compound, space group, case, functional, remark, result, experiment
rhombohedral C2 N3 Zr5, "R-3m, no. 166", -, DFT-PBE, -, DOS near EF (about ±0.4 eV) 0.253 states/eV per atom, -
MoSi2-type Zr2Pd(1 0 0) surface, "I4/mmm, no. 139", t_film = 5.0 Å, EAM (force field), doubtful: the cell's symmetry or starting geometry may have kept it from a lower structure, E_surf 1.7 J m⁻², -
tetragonal Ge1 Si1 W1(1 1 0) surface, "I4mm, no. 107", t_film = 4.6 Å, DFT-PBE, -, E_surf 1.9 J m⁻², -
cubic N4 Zr3, "I-43d, no. 220", "neutral Zr vacancy defect (Vac_Zr), calculated in a cell of 28 atoms", DFT (r2SCAN), -, total magnetization of the cell 4 Bohr magnetons; largest on-site spin moment 0.410 Bohr magnetons, -
orthorhombic Ge1 Ir1 Pt1 Si1(0 1 0) surface, "Pmc21, no. 26", t_film = 12.2 Å, DFT-PBEsol, -, DOS near EF (about ±0.2 eV) 0.211 states/eV per atom, -
Ga3AlIn2N6, P31m, -, PBEsol+D3, -, conduction-band effective mass 0.14 m0, -
hexagonal ordered W0.5Mo0.5Se2, "P-6m2, no. 187", "substitutional Sb impurity at the Se site (Sb_Se) (next to 3 Mo), substituted fraction x = 1/16", PBE+D3(BJ), doubtful, total magnetization of the cell 0.329 Bohr magnetons; largest on-site spin moment 0.036 Bohr magnetons, -
orthorhombic Ge1 Ni1 Pt1 Si1, "Pmn21, no. 31", -, DFT-PBE, -, DOS near EF (about ±0.2 eV) 0.311 states/eV per atom, -
BaMg2P2, P-3m1, "Rb substituting for Ba, 11.1% Rb", DFT-PBEsol, -, calculated largest spacing between adjacent energy levels near the Fermi level 1.147 eV; calculated energy separation between the highest filled and lowest empty states 0.000 eV, -
La3SeS2, Immm, -, PET-OMAD-S (machine-learned potential), -, bulk modulus 62 GPa, -
tetragonal Bi1 P3 Sb4 Sr4, "I4mm, no. 107", -, LAK, doubtful: it includes the strain energy of another functional's geometry, heat of formation -0.6 eV atom⁻¹, -
Fe, Fm-3m, "(111) surface, 9.8 Å film", DFT (r2SCAN), doubtful: it includes the strain energy of another functional's geometry, E_surf 2.9 J m⁻², Fe (Im-3m): mean surface energy = 2.1 J/m² (generally measured just below the melting point)
orthorhombic Hf1 N3 Ti1 Zr1, "Imm2, no. 44", -, SevenNet-0 (machine-learned potential), -, heat of formation -1.8 eV atom⁻¹, -
orthorhombic ordered GeS0.5Se0.5, "Pmc21, no. 26", "two-dimensional crystal, thickness of 2 layers", DFT (LDA), -, calculated Eg^dir 1.201 eV, "bulk GeS0.5Se0.5 (alloy, Pnma): smallest direct gap = 1.38 eV (polarised absorption and photoreflectance)"
inverse spinel MgGa2O4, "Imma, no. 74", "neutral O vacancy defect (Vac_O) (next to 3 Ga and 1 Mg), calculated in a cell of 28 atoms", DFT (r2SCAN), -, average outward breathing displacement of the defect's nearest neighbours -0.030 Å; largest displacement of a host atom 0.252 Å, -
trigonal C1 Nb1 Ta1, "P3m1, no. 156", -, DFT-PBEsol, -, elastic stiffness coefficient c33 483.8 GPa; elastic stiffness coefficient c44 107.4 GPa, -
trigonal Ag6 Al5 In1 O12, "P-31m, no. 162", -, MACE-MPA-0 (machine-learned potential), -, V/N 12 A^3/atom, -
rhombohedral ordered Ga0.25Al0.75Sb(11-20) surface, "R3m, no. 160", t_film = 4.4 Å, BLYP+D3, -, calculated Eg^dir 1.561 eV, -
Zr2CSi, Pmc21, "(010) surface, 15.1 Å film", optB86b-vdW, -, calculated E_gap 0.0 eV, -
Ti, Fm-3m, -, PW91, -, DOS near EF (about ±0.2 eV) 1.724 states/eV per atom; ⟨vF⟩ 3.407 10⁵ m/s, -
hexagonal GeSb2Te4, R-3m, "(10-11) surface, 11.2 Å film", DFT (r2SCAN), -, calculated E_gap 0.0 eV, -
rhombohedral K1 Nb1 S3, "R3m, no. 160", -, MS2, -, harmonic average of the effective mass of holes over crystal directions 0.696 m0, -
3C-SiC, F-43m, "(110) surface, 10.8 Å film, hydrogen-capped", DFT (r2SCAN), doubtful: it includes the strain energy of another functional's geometry, E_surf with the bulk solid and H2 molecules as reference states -0.067 J m⁻², -
IrPd, R-3m, "(11-20) surface, 9.5 Å film", DFT (LDA), doubtful: it includes the strain energy of another functional's geometry, E_surf 2.8 J m⁻², -
trigonal ordered Mg0.5Zn0.5O, "P3m1, no. 156", "neutral O vacancy defect (Vac_O) (next to 1 Mg and 3 Zn), biaxially strained by +1.5% in the (0001) plane, cell of 36 atoms", DFT (LDA), -, average outward breathing displacement of the defect's nearest neighbours -0.114 Å; largest displacement of a host atom 0.216 Å, -
orthorhombic C3 Hf1 Nb1 Ta1(0 1 0) surface, "Imm2, no. 44", t_film = 9.0 Å, DFT-PBEsol, -, DOS near EF (about ±0.2 eV) 0.230 states/eV per atom, -
rhombohedral Bi1 Sb1 Se1 Te2, "R3m, no. 160", -, RPBE+D3, -, bulk modulus 29 GPa, -
rhombohedral Ag1 As1 Bi1 I1, "R3m, no. 160", "neutral I antisite on the Bi site (I_Bi), supercell size: 28 atoms, reference: pure elements", DFT-PBE, -, defect formation energy 0.5 eV, -
H1 Na1 S1, -, "(100) slab, roughly 11 angstroms thick, using the ordered phase's crystallographic axes", HSE06@PBE, -, IP 5.8 eV, -
AgPS3, C2/m, "neutral P interstitial, 30-atom cell, from the pure elements", PBE+D3, doubtful: it includes the strain energy of another functional's geometry, defect formation energy 1.8 eV, -
WZ InP(10-10) surface, -, t_film = 10.8 Å, vdW-DF-cx, doubtful: it includes the strain energy of another functional's geometry, E_surf 0.7 J m⁻², "InP (F-43m): surface energy = 0.86 J/m² ((110) face, fracture surface energy)"
cubic Na2S, -, "neutral S self-interstitial (S_i), in the sodium-rich limit, using a cell of 48 atoms", PET-OMat-S (machine-learned potential), -, defect formation energy 4.0 eV, -